BLYP predicts that delafossite cuprous aluminate [R-3m] (remark: of the electrons alone, at long wavelengths) has a refractive index of 2.29 and a birefringence of 0.263.

In the lab, CsBa2SnS4Cl (α, monoclinic) shows a band gap of 2.6 eV. HSE06 with spin-orbit coupling predicts that CsBa2SnS4Cl [P21/c] (on the r2SCAN+rVV10 structure) has a theoretical band gap of 3.73 eV.

PBE0 gives B2 YRh a magnetic moment of 0.00 μB per atom.

Experiment gives TiAg (P4/mmm) a volume of 17.17 Å³/atom (diffraction). rev-vdW-DF2 predicts that gamma-CuTi-type TiAg has a volume of 17.0 Å³ per atom.

HSEsol gives hexagonal holmium manganite [P6_3cm] (remark: 4f moments left out) a magnetic moment of 0.27 μB per atom.

Measurements on CrF3 (R-3c) find a = 4.986, c = 13.214 Å (time-of-flight neutron powder diffraction). optB86b-vdW predicts that CrF3 (chromium(III) fluoride) [R-3c] has a lattice constant a of 4.899 Å and a lattice constant c of 13.321 Å.

When Tl2O3 (Ia-3) is measured, the volume is 14.61 Å³/atom (diffraction). DFT (r2SCAN) gives Tl2O3 [Ia-3] a volume of 14.9 Å³ per atom.

In experiments on Zn2Te3O8 (C2/c), the formation enthalpy is -1722 kJ/mol, or -1.373 eV/atom (powder, 298.15 K, acid-solution calorimetry in 5 N HCl). r2SCAN0 gives zincospiroffite (Zn2Te3O8) a formation energy of -1.27 eV per atom.

DD-r2SCANH gives SrCd2Sb2 [P-3m1] (on the r2SCAN+rVV10 structure) (remark: without spin–orbit coupling, which may invert its bands) a theoretical band gap of 0.70 eV.

Experimentally, La2MgTiO6 (P21/c) has a volume of 12.10 Å³/atom (diffraction). DFT-LDA predicts that La2MgTiO6 (lanthanum magnesium titanate) [P2_1/c] has a volume of 11.7 Å³ per atom.

Experiment gives SeO2 (P42/mbc) a = 8.353, c = 5.051 Å (tetragonal). vdW-DF-cx gives alpha-selenium dioxide a lattice constant a of 8.289 Å and a lattice constant c of 5.098 Å.

As measured, Eu2W3O12 (C2/c) has a volume of 13.89 Å³/atom (diffraction). hybrid DFT (HSE06) predicts that Eu2W3O12 (europium(III) tungstate) [C2/c] has a volume of 14.1 Å³ per atom.

In experiments on Co3Sn2S2 (R-3m), a = 5.375, c = 13.189 Å (powder XRD). PBE+U gives shandite Co3Sn2S2 a lattice constant a of 5.512 Å and a lattice constant c of 13.487 Å.

PBE+D3 gives MnB4 (manganese tetraboride) [P2_1/c] a magnetic moment of 0.00 μB per atom.

PBE+U predicts that MnPS3 (manganese phosphorus trisulfide) [C2/m] (remark: in its own antiferromagnetic order) has a magnetic moment of 0.00 μB per atom.

Experimentally, CoSb3 (Im-3) has a = 9.037 Å (skutterudite). DFT (r2SCAN) predicts that CoSb3 [Im-3] has a lattice constant a of 9.060 Å.